Formula & Space group & Functional & Result & measured \\
\hline
FeAuBr3Cl & P1 & r²SCAN+U+rVV10 & volume 29.7 Å³ per atom & - \\
SrIr4In2Ge4 & I-42m & HSE06 & calculated least direct gap 0.92 eV; calculated band gap with spin-orbit coupling 0.35 eV; calculated least direct gap with spin-orbit coupling 0.85 eV & band gap 0.25 eV (optical) \\